Simulation summary

| Compound | Space group | Case | Method | Cell volume per atom [Å3/atom] | measured |
|---|---|---|---|---|---|
| cubic BaAu5 | F-43m, #216 | - | HSE12s | 22 | BaAu5 (P6/mmm): volume = 21.23 Å³/atom (diffraction) |
| orthorhombic SiSn | Pmma, #51 | (001) biaxial strain, ε = +2.4% | OFR2 | 27 | - |